formula	space group	system	functional	remark	calculated band gap [eV]	experiment
orthorhombic Li8O8SiSn	Amm2	-	HSE06	-	5.30	-
HfMn2As2	I4/mmm	-	r2SCAN+SOC	-	0.00	-
monoclinic Ag2MgOSe3Si	Cm	-	PBEsol	-	0.00	-
O3-sodium cobalt oxide	-	-	GLLB-SC	-	2.45	-
cubic Bi2O7Pb2	Fd-3m	-	mBJ	-	2.65	-
Tl4HClBr2	P2/m	on the lattice of Cs4HClBr2	DD-RSH-CAM	-	3.28	-
tetragonal carbon diselenide	P4_2/mnm	at 3 GPa	HSE06+D3	-	2.20	-
monoclinic Mo5Nb2	C2/m	-3% biaxial strain in the (001) plane	PBEsol	-	0.00	-
monoclinic Al2Ga4N5P	Cm	at 6 GPa	HSE06	-	1.14	-
cubic Ni5Ta	F-43m	-	AM05	-	0.00	-
CoO2Pd delafossite	-	+2% uniaxial strain along [0001]	PBEsol+U	-	0.00	unstrained CoO2Pd (R-3m): band gap 0 eV (a metal, no gap)
rhombohedral AlIn5P7Sb	R3m	-	HSE06	-	0.29	-
Sc4PSeS2	P2/m	+2% biaxial strain in the (100) plane	MS1	-	0.00	-
Ta2Cr2AlC3	P63/mmc	-1% biaxial strain in the (0001) plane	r²SCAN	-	0.00	-
rhombohedral Fe3Mn3Pt2	R-3m	at 3 GPa	HISS	not the ground state	0.00	-
tetragonal ruthenium disulfide	P4_2/mnm	-	r²SCAN	-	0.00	RuS2 (Pa-3): band gap 1.4 eV
monoclinic O4PtTi	P2/m	-	AM05	-	0.00	-
cubic rubidium	Im-3m	-	vdW-DF	-	0.00	band gap 0 eV (a metal, no gap)
trigonal Ga2Mg2S5	P-3m1	+2% biaxial strain in the (0001) plane, other dimensions held	sX-LDA	-	1.81	-
orthorhombic CoCuIr4Ru2	C222	-	HSE06	-	0.00	-
monoclinic O7PbTi3	P2_1/m	-1% uniaxial strain along [100]	HSE06	-	3.27	-
CoPd2PtTe6	R-3	at 1 GPa	rev-vdW-DF2	-	0.00	-
rhombohedral Mo4S3	R-3m	on the lattice of Bi4S3	rev-vdW-DF2	-	0.00	-
21H-silicon carbide	-	+3% biaxial strain in the (0001) plane	AM05	-	1.35	unstrained SiC (3C): band gap 2.3 eV (indirect; same value listed for 0 K and room temperature)
tetragonal Ag2CuSn2	I4mm	-	HSE06	-	0.00	-
tetragonal Al2InZr	P4/mmm	-	HSE06	-	0.00	-
monoclinic Na2O3Pd	C2/m	-	GW (G₀W₀@PBEsol)	-	2.32	-
monoclinic PSe5W	C2/c	-	HSE06	-	0.00	-
tetragonal Ga5Mn2	P4/mbm	-1.5% biaxial strain in the (001) plane	HSE06	-	0.00	-
orthorhombic N3Sr3Ta	Cmcm	-	DD-PBE0	-	1.72	-
rhombohedral AlB2LuO6	R-3	-	r2SCANh	-	7.49	-
monoclinic AgCoNiSb4	C2/m	+1% biaxial strain in the (010) plane	LDA	-	0.00	-